PET-OMat-S+D3(BJ) (machine-learned potential) run on WSSe in P-3m1 finished: Hill shear modulus = 37.70 GPa, isotropic Young's modulus in the Voigt–Reuss–Hill (VRH) scheme = 93.43 GPa, single-crystal elastic constant C11 = 211.0 GPa, single-crystal elastic constant C12 = 45.29 GPa, single-crystal elastic constant C13 = 15.26 GPa, single-crystal elastic constant C33 = 62.84 GPa
MACE-MPA-0 (machine-learned potential) run on IrCoGe2 in P21 finished: Hill shear modulus = 53.91 GPa, isotropic Young's modulus in the Voigt–Reuss–Hill (VRH) scheme = 141.1 GPa
PET-MAD-S 1.6 (machine-learned potential) run on Hf2Zr2C3P in R-3m finished: Hill shear modulus = 136.7 GPa, isotropic Young's modulus in the Voigt–Reuss–Hill (VRH) scheme = 330.8 GPa, single-crystal elastic constant C11 = 365.9 GPa, single-crystal elastic constant C12 = 94.97 GPa, single-crystal elastic constant C13 = 109.6 GPa, single-crystal elastic constant C33 = 352.3 GPa
SevenNet-0 (machine-learned potential) run on Ba2ZrPbO6 in P4/mmm finished: Hill shear modulus = 69.15 GPa, isotropic Young's modulus in the Voigt–Reuss–Hill (VRH) scheme = 173.8 GPa, single-crystal elastic constant C11 = 209.0 GPa, single-crystal elastic constant C12 = 83.96 GPa, single-crystal elastic constant C13 = 64.00 GPa, single-crystal elastic constant C33 = 228.8 GPa
MACE-MPA-0 (machine-learned potential) run on RbBiRu2O6 in P4/mmm finished: Hill shear modulus = 58.53 GPa, isotropic Young's modulus in the Voigt–Reuss–Hill (VRH) scheme = 156.6 GPa, single-crystal elastic constant C11 = 206.2 GPa, single-crystal elastic constant C12 = 110.4 GPa, single-crystal elastic constant C13 = 136.4 GPa, single-crystal elastic constant C33 = 311.1 GPa
MACE-MPA-0 (machine-learned potential) run on Ru5Ni in P-6m2 finished: Hill shear modulus = 173.0 GPa, isotropic Young's modulus in the Voigt–Reuss–Hill (VRH) scheme = 436.2 GPa, single-crystal elastic constant C11 = 588.0 GPa, single-crystal elastic constant C12 = 187.8 GPa, single-crystal elastic constant C13 = 169.1 GPa, single-crystal elastic constant C33 = 514.2 GPa
MACE-MPA-0+D3(BJ) (machine-learned potential) run on YSc3InN5 in R3m finished: Hill shear modulus = 125.2 GPa, isotropic Young's modulus in the Voigt–Reuss–Hill (VRH) scheme = 307.0 GPa, single-crystal elastic constant C11 = 379.1 GPa, single-crystal elastic constant C12 = 108.6 GPa, single-crystal elastic constant C13 = 95.81 GPa, single-crystal elastic constant C33 = 330.1 GPa
GFN1-xTB (tight binding) run on R8 Si in R-3 finished: Hill shear modulus = 44.58 GPa, isotropic Young's modulus in the Voigt–Reuss–Hill (VRH) scheme = 110.8 GPa, energy relative to the diamond cubic phase = 177.3 meV atom⁻¹, Hill-averaged Poisson ratio = 0.243, hardness (Vickers, empirical estimate) = 6.732 GPa, polycrystalline longitudinal sound velocity = 7.481 km s⁻¹; vs experiment: Si (Fd-3m): shear modulus = 68.1 GPa (Voigt average of single-crystal constants), Vickers hardness = 12 GPa; Si (diamond structure, Fd-3m): longitudinal speed of sound = 8433 m/s; Si (phase not stated): Young's modulus = 164 GPa (polycrystal, indentation modulus, as-grown fluidized-bed granules, nanoindentation), Poisson's ratio = 0.22 (single crystal, listed for {111} silicon)
SevenNet-l3i5 (machine-learned potential) run on lithium bismuthate (LiBiO3) in R32 finished: Hill shear modulus = 43.83 GPa, isotropic Young's modulus in the Voigt–Reuss–Hill (VRH) scheme = 113.0 GPa, highest Γ-point phonon frequency of the simulation cell = 611.0 cm⁻¹, total energy with respect to the R3c-ordered phase = 0.787 meV atom⁻¹
MACE-MPA-0 (machine-learned potential) run on Ba2NbSnO6 in P4/mmm finished: Hill shear modulus = 74.51 GPa, isotropic Young's modulus in the Voigt–Reuss–Hill (VRH) scheme = 181.9 GPa, Hill-averaged Poisson ratio = 0.221, polycrystalline longitudinal sound velocity = 5.635 km s⁻¹, S-wave velocity of the polycrystalline material = 3.374 km s⁻¹, θD from elastic constants = 453.0 K
GFN1-xTB (tight binding) run on GeSi3C4 in P3m1 finished: Hill shear modulus = 127.7 GPa, isotropic Young's modulus in the Voigt–Reuss–Hill (VRH) scheme = 314.3 GPa, single-crystal elastic constant C11 = 380.2 GPa, single-crystal elastic constant C12 = 118.8 GPa, single-crystal elastic constant C13 = 81.29 GPa
PET-OMAD-S (machine-learned potential) run on HfNbSiGe in Pmm2 finished: Hill shear modulus = 37.95 GPa, isotropic Young's modulus in the Voigt–Reuss–Hill (VRH) scheme = 104.1 GPa, Hill-averaged Poisson ratio = 0.371, polycrystalline longitudinal sound velocity = 4.513 km s⁻¹, S-wave velocity of the polycrystalline material = 2.041 km s⁻¹, θD from elastic constants = 266.7 K